Calculated properties

crystal; symmetry; case; expt.; functional; remark; volume [Å³/atom]
Hf4CoCu3; Pmm2; -; -; PBEsol; -; 16.2
C₇H₅N; Pc; -; volume 10.72 Å³/atom (135 K, diffraction); HSE06+D3; -; 10.6
cotunnite HfO₂; -; +3% biaxial strain in the (001) plane; unstrained HfO2 (P21/c): volume 11.53 Å³/atom (diffraction); SevenNet-0 (machine-learned potential); -; 10.5
URuGa₅; P4/mmm; -; -; MACE-MPA-0 (machine-learned potential); not the ground state; 18.5
Mn2Ru5RhGa4; Cm; +1% biaxial strain in the (010) plane; -; r²SCAN; not the ground state; 13.6
rock-salt TlCl; -; +2% biaxial strain in the (110) plane; unstrained TlCl (Pm-3m): volume 29.68 Å³/atom (diffraction); PET-OMat-S (machine-learned potential); -; 35.4
TiPtO₄; Imm2; -; -; r²SCAN+D3(BJ); -; 10.7
Hf5W4; P-3m1; -; -; PBEsol; -; 18.4
ordered Zr₀.₂₅Ti₀.₇₅O₂; Pm; -1.2% uniaxial strain along [010]; -; r²SCAN; -; 12.0
Ba₂CoZnO₂S₂; P3m1; -; -; PBEsol; -; 20.2
6H-Ba₃SrTa₂O₉; -; +1.6% biaxial strain in the (0001) plane; unstrained Ba3SrTa2O9 (P63/m): volume 16.35 Å³/atom (diffraction); PBEsol; -; 16.5
In₄AlPSb₄; R3m; -; -; PBEsol; -; 31.6
IrAgNi2Al4; R-3m; -; -; r²SCAN; -; 13.3
Mg₃HfIr₈; P3m1; -; -; MACE-MPA-0 (machine-learned potential); -; 16.4
Mn2IrNi3Ga2; P-4m2; -; -; PBEsol; -; 12.2
In₆S₇; P2₁/m; -2.25% biaxial strain in the (010) plane; unstrained In6S7 (P21/m): volume 22.86 Å³/atom (diffraction); PET-OMat-S (machine-learned potential); -; 23.4
HfRh₆Sn; P4/mmm; -; -; PBEsol; -; 14.8
MoSn2S2Se4; P3m1; -; -; rev-vdW-DF2; -; 23.1
face-centered cubic Zr; -; -; Zr (Im-3m): volume 23.72 Å³/atom (diffraction); PBEsol; doubtful; 22.3
C₄H₉NO₄Se; Pc; at 4.5 GPa; -; PET-MAD-S 1.6+D3(BJ) (machine-learned potential); -; 8.1
NaLa2TaO6; P21/c; -; -; r²SCAN; -; 13.9
Ta₂NbIr₃Ga₃; Ama2; -; -; r²SCAN; -; 15.5
OsF₂I₂; Cmmm; -; -; r²SCAN+rVV10; -; 23.4
SrLa₂Te₂F₄; I4/mmm; -; -; PET-OMat-S (machine-learned potential); -; 21.5